Simulation summary

When Ti5Re3Pt (P3m1) is calculated with DFT-LDA, the volume is 14.5 Å^3/atom.
When AsLiO6Te (#163) is calculated with r²SCAN, the ε_elec from r2SCAN is 3.41.
When Cs2PdO2 (I4/mmm) is calculated with HSE, the calculated energy gap is 2.07 eV.
When AsGe2S2SeZr3 (#129) is calculated with r²SCAN, the formation energy from the elements is -1.26 eV/atom.
We ran r²SCAN on AsGa2Ge2Te (#164) and found that its volume is 25.8 Å^3/atom.
We ran r2SCAN+U on the barium bismuth oxide BaBi2O4 (#15) and found that its bulk elastic modulus is 17 GPa.
We ran r2SCAN+rVV10 on the calcium tin arsenide CaSn2As2 (#166) (spin polarisation off) and found that its mass density is 5.47 g/cc, its cohesive energy Ec is 3.68 eV/atom and its density of states at the Fermi energy is 0.06 per eV per atom.
We ran r²SCAN on AgAlBLiS4 (#82) and found that its volume is 17.9 Å^3/atom.
We ran r2SCAN+U on FeAlB2As4O16 (I-4) and found that its volume is 13.8 Å^3/atom.
When Al2AsCs2RbSe3 (#62) is calculated with r2SCAN+rVV10, the modulus of elasticity in shear is 11 GPa and the E is 27 GPa.
When the strontium indium sulfide SrIn2S4 (#97) is calculated with r2SCAN+rVV10, the formation energy from the elements is -1.23 eV/atom.
We ran r²SCAN on a (3 3 1)-oriented surface of intermetallic Pd2TaGa (#225) (remark: perhaps lowered by a distortion) and found that its surface energy per unit area is 1.63 J/m².
We ran r²SCAN on an isolated Ga solute atom in hafnium germanide HfGe (#63) and found that its solution energy of Ga is -0.30 eV, its solution enthalpy ΔH_sol of Ga at the solid solubility limit is 0.00 eV, its relaxation volume of the Ga solute is 0.2 Å³ and its enthalpy of solution at saturation relative to that from the pure element is 0.29 eV.
When AsKSiTe (#14) is calculated with HSE, the calculated direct gap Eg^dir is 2.47 eV and the calculated SOC-corrected band gap is 2.12 eV.
We ran HSE on Y3TaO7 (C2221) and found that its calculated direct gap Eg^dir is 5.43 eV.
In experiments on FeAl2O4 (Fd-3m), the volume is 9.69 Å³/atom (diffraction). When FeAl2O4 (Pm) is calculated with r2SCAN+U, the volume is 9.7 Å^3/atom.
When the (110) surface of MgCuAs (P4/nmm) is calculated with r²SCAN, the surface energy per unit area is 0.72 J/m².
When the (1-10) surface of V2Mo2O11 (P1) is calculated with r2SCAN+rVV10, the semilocal ionisation potential IP = E_vac − EV is 8.15 eV and the depth of the conduction band minimum below the vacuum level in semilocal DFT is 6.49 eV.
When an In atom occupying a Cd lattice site (In_{Cd}) in Cd4Cu2Ga3LiSe10 (#5) is calculated with a hydrogen-like model (on r2SCAN's band mass) (remark: a hydrogen-like estimate), the dopant donor ionisation energy from the conduction-band edge is 0.02 eV and the min(ET − EV, EC − ET) for the deepest defect level is 0.02 eV.
When a (1 0 0)-oriented surface of potassium thallium zirconium fluoride KTlZrF8 (#15) is calculated with r²SCAN, the IP is 9.63 eV.
When Hf3B3Sb2 (P-3m1) is calculated with r²SCAN, the volume is 16.0 Å^3/atom.
We ran HSE on C3CaHfN6 (#161) and found that its calculated direct gap Eg^dir is 4.80 eV, its mass density is 3.33 g/cc and its signed distance to the hull of all other phases (positive above) is 17 meV per atom.
When the magnesium phosphide MgP2 (#33) is calculated with HSE, the calculated direct gap Eg^dir is 2.32 eV.
We ran r2SCAN+rVV10 on the barium tungsten oxide Ba3WO6 (#225) and found that its formation energy from the elements is -2.90 eV/atom.